Computed values

Calculations on P_Se (next to 3 Be and 1 Cd) in Be₂CdSe₃ (beryllium cadmium selenide) (Fdd2, orthorhombic) (1/12 substitution) with HSE06 yield a calculated widest gap near the Fermi level of 2.917 eV and a calculated gap between filled and empty levels of 0.000 eV. As measured, UNaCs2Cl6 (Fm-3m) has a formation enthalpy of -2200 kJ/mol (298.15 K, solution calorimetry). With r2SCAN, we obtain for elpasolite UNaCs₂Cl₆ an energy of formation of -2.3 eV/atom. With PET-OMat-S (machine-learned potential), we obtain for Ta_W in W-Mo-Cr compound WMo₂Cr (P4mm, tetragonal) (1/8 substitution) a substitution energy of -0.5 eV. Calculations on NbW4S8Se2 (Cm) with r2SCAN+rVV10 yield a volume of 19 Å³/atom. Calculations on neutral v_N (site 3 of 5) in WNb₅CN₅ (Cm, monoclinic) (36-atom simulation cell, with respect to the elemental phases) with r2SCAN+D3(BJ) yield a defect formation energy of 3.3 eV. With PET-OMat-S (machine-learned potential), we obtain for Ni₃RuSiGe (Pm, monoclinic) a bulk modulus of 192 GPa. With PBEsol, we obtain for a (112̄0)-oriented surface of LaZrPd₂Sb₂ (lanthanum zirconium palladium antimonide) (P3̄m1, trigonal) (9.1 Å thick film) a work function of 3.7 eV. With SevenNet-l3i5 (machine-learned potential), we obtain for Pd3Cu2In (Cmmm) (remark: doubtful: it relaxed to a cell whose proportions differ from the given one's by over 8%; without LO-TO splitting) a top optical phonon of 188 cm-1. With HSE06, we obtain for a neutral Mg interstitial in MgCd5Te6 (P2) (24-atom cell) (remark: doubtful) a net spin moment of the cell of 0.246 μB and a largest spin moment on one atom of 0.014 μB. Calculations on the Mg-Zn-Al compound Mg₃ZnAl (C2/m, monoclinic) with PET-OMat-S (machine-learned potential) yield a volume of 20 Å³/atom. With MS0, we obtain for YAg3Pd8Bi4 (I4/mmm) (remark: doubtful: it includes the strain energy of another functional's geometry) an energy of formation of -0.3 eV/atom. Calculations on a neutral B interstitial in Mg2IrCu3 (R-3m) (24-atom cell, from the pure elements) with PET-OMat-S (machine-learned potential) yield a defect formation energy of 1.1 eV. With rVV10, we obtain for a sheet of InGeS3 (C2/m) (1 layer) an ionization energy of 6.1 eV. With r2SCAN, we obtain for neutral v_Al in Ta-Cu-Al compound TaCu₂Al (P4/mmm, tetragonal) (32-atom simulation cell, with respect to the elemental phases) a defect formation energy of 2.0 eV. Calculations on Ba3Pd2PtMn3Ga3 (Cm) with HSE12s (remark: doubtful: it includes the strain energy of another functional's geometry) yield an energy of mixing from BaPdMnGa and BaPtMnGa in the R3m structure of 0.998 meV/atom. Calculations on neutral Si_P in Hf₆Si₂P (P31m, trigonal) (periodic cell with 54 atoms) with HSE06 yield a density of states within about 0.4 eV of the Fermi level of 0.245 states/eV per atom.